Q: What does PBE give for C in R-3?
A: The ΔE vs. the cubic diamond phase is 821.0 meV per atom.

Q: What does LDA give for S3 Sb2 in C2/m?
A: The V/N is 23 Å³/atom.
In experiments on S3 Sb2 (Pnma), the volume is 24.30 Å³/atom (diffraction).

Task: estimate the PBEsol result for YScGaN3 in P3m1.
Answer: total (electronic + ionic) dielectric constant 51

Q: What does PBE give for Li8 O6 Zr1 in R-3?
A: The computed bandgap energy is 4.8 eV.

Q: What does PBE give for ordered Ge0.25Si0.75 in P3m1 (remark: without LO-TO splitting)?
A: The highest-frequency Γ mode without LO–TO splitting is 484 cm-1.
As measured, Ge0.25Si0.75 (diamond-type random alloy, Fd-3m) has a highest zone-centre phonon of 502 cm⁻¹ (film, 300 K, Raman scattering).

Task: estimate the vdW-DF result for CaCu5-type LaNi5 in P6/mmm (at 16 GPa) (remark: doubtful: the smearing may have much effect on the result).
Answer: magnetization M 0.0 μB/atom

Task: estimate the PET-OMat-S+D3(BJ) (machine-learned potential) result for ordered GaTe0.5Se0.5 in R3m.
Answer: lowest ω_opt(Γ) (< 0 if imaginary) 46.16 cm-1

Q: What does EAM (force field) give for AlCu in R-3m?
A: The V/N is 13 Å³/atom.
Measurements on AlCu (C2/m) find a volume of 14.03 Å³/atom (diffraction).

Task: estimate the rev-vdW-DF2 result for a two-dimensional (2D) nanosheet of Re2 S4 Se2 V1 (biaxially strained in plane by +4%).
Answer: electronic DOS in a window of about ±0.2 eV centered on the Fermi energy 0.336 states/eV per atom, elastic strain energy 38.17 meV per atom and mean in-plane 2D stress (positive = tensile) 4.938 N/m

Q: What does PBE give for B2 CoAl in Pm-3m?
A: The B_0 is 180 GPa.
Measurements on it find a bulk modulus of 162 GPa.

Q: What does PBE+D3(BJ) give for cubic SrF2 in Fm-3m (+1.6% biaxial strain in the (110) plane, other dimensions held)?
A: The elastic strain energy is 4.739 meV per atom and the avg. in-plane stress (+ = tension) is 2.731 GPa.

Q: What does PET-MAD-S 1.6 (machine-learned potential) give for Ba1 Ge1 in Cmcm (uniaxial strain ε = +1% along [100])?
A: The elastic strain energy is 0.717 meV per atom and the axial stress under uniaxial loading (tensile positive) is 0.710 GPa.

Task: estimate the SevenNet-0 (machine-learned potential) result for LiGaSSe in I212121.
Answer: E_f -1.0 eV per atom

Task: estimate the Stillinger-Weber (force field) result for Cd1 S1 Se1 Zn1 in Pmm2 ((001) plane strained biaxially by +0.8%).
Answer: elastic strain energy 1.026 meV per atom and avg. in-plane stress (+ = tension) 0.861 GPa

Task: estimate the r2SCAN result for Au1 Sb1 Sn8 in C222 ((001) plane strained biaxially by +0.75%).
Answer: maximum first-shell Au–neighbour separation r_max 2.957 Å and strain along the (001) plane normal -0.788 %

Q: What does PBE+D3(BJ) give for CaZrO2I2 in P4mm (at 1 GPa)?
A: The unit-cell edge length a is 3.792 Å, the unit-cell parameter c is 8.909 Å, the density is 5.406 g/cc, the mean nearest-neighbour distance is 2.513 Å, the minimum distance from Ca to its nearest neighbors is 2.353 Å and the maximum first-shell Ca–neighbour separation r_max is 2.353 Å.